According to r2SCAN, ordered Zn0.5Cd0.5N6 in P1, #1 has a volume of 15.1 Å³ per atom. At the PET-OMat-S (machine-learned potential) level, Y2InCu3 in P4mm, #99 shows a volume of 19.6 Å³ per atom. According to PET-MAD-S 1.6 (machine-learned potential), Nb6IrSn in Pm-3, #200 has a volume of 17.9 Å³ per atom. According to HSE06, Ru2NiAl3 in P-3m1, #164 (under 2.5 GPa pressure) has a volume of 12.5 Å³ per atom. At the SOGGA level, FeRh4 in I4/m (remark: not the ground state) shows a volume of 13.0 Å³ per atom. According to LDA, SrAgO2 in C2/m, #12 has a volume of 14.6 Å³ per atom. At the vdW-DF2 level, Y2LuAlO in P4/mmm, #123 (under 15 GPa pressure) shows a volume of 19.0 Å³ per atom. According to SevenNet-0+D3(BJ) (machine-learned potential), TlRbHgTe in F-43m, #216 has a volume of 34.6 Å³ per atom. According to PBEsol, Sr5SeS3Te in Cm, #8 has a volume of 29.1 Å³ per atom. At the rMS-RPBEl level, HfTaSi2C4 in P3m1, #156 shows a volume of 12.8 Å³ per atom. At the HSE06 level, α-GeTe (under 0.5 GPa pressure) shows a volume of 27.1 Å³ per atom. In experiments on GeTe (Fm-3m) at ambient pressure, the volume is 27.27 Å³/atom (diffraction). At the BLYP level, TiRh7 in Fm-3m, #225 shows a volume of 14.9 Å³ per atom. According to r2SCAN+rVV10, BaSnO3 in C2/m has a volume of 16.5 Å³ per atom. In experiments on BaSnO3 (Pm-3m), the volume is 13.87 Å³/atom (diffraction). At the HSE06 level, Ru2CuZn in P4mm, #99 shows a volume of 13.1 Å³ per atom. According to revTPSS, HfNi2Si2 in I4/mmm, #139 (uniaxial strain ε = -1% along [001]) has a volume of 13.2 Å³ per atom. According to MACE-MPA-0 (machine-learned potential), Ba2FeLi in R3m, #160 has a volume of 39.4 Å³ per atom. According to r2SCAN+SOC, VPt in P4/nmm has a volume of 14.4 Å³ per atom. Measurements on VPt (P4/mmm) find a volume of 14.08 Å³/atom (diffraction). At the MS0 level, Sn6SiO8 in F-43m shows a volume of 18.1 Å³ per atom. Experiment gives Sn6SiO8 (P63mc) a volume of 18.77 Å³/atom (diffraction). According to PET-OMat-S (machine-learned potential), SrHfO3 in C2/m has a volume of 15.4 Å³ per atom. According to PBEsol, GaAlN2 in P3m1 has a volume of 10.9 Å³ per atom. At the r2SCAN level, Cs2AuP in Cmcm, #63 shows a volume of 35.2 Å³ per atom. At the Stillinger-Weber (force field) level, Si in Ia-3 (+1.2% uniaxial strain along [111]) shows a volume of 17.8 Å³ per atom. Measurements on unstrained Si (Ia-3) find a volume of 18.26 Å³/atom (diffraction). According to LDA, beta-PbO2 (under biaxial strain of -1.2% in the (100) plane) has a volume of 13.7 Å³ per atom. In experiments on unstrained PbO2 (P42/mnm), the volume is 13.88 Å³/atom (diffraction). According to PBEsol, ordered Hg0.8Mg0.2S in R3m, #160 has a volume of 24.8 Å³ per atom. According to PBEsol, LaLuTa2O8 in C2 has a volume of 12.6 Å³ per atom. At the PET-OMAD-S+D3(BJ) (machine-learned potential) level, Cd2PbZnSe4 in I-42m shows a volume of 27.8 Å³ per atom. According to r2SCAN, As2O3 in P31c, #159 has a volume of 15.4 Å³ per atom. Experimentally, As2O3 (P21/c) has a volume of 16.56 Å³/atom (diffraction). At the optPBE-vdW level, B20 PtAl in P213, #198 shows a volume of 15.0 Å³ per atom. At the N12 level, SrAuP in P63/mmc, #194 shows a volume of 22.3 Å³ per atom. According to N12, hexagonal V2N has a volume of 10.1 Å³ per atom. At the N12 level, ZnGeN2 in I-42d, #122 (under biaxial strain of +0.5% in the (001) plane) shows a volume of 11.3 Å³ per atom. Experimentally, unstrained ZnGeN2 (Pna21) has a volume of 11.40 Å³/atom (diffraction). At the AM05 level, BaZn2Sb in P4mm, #99 shows a volume of 28.1 Å³ per atom.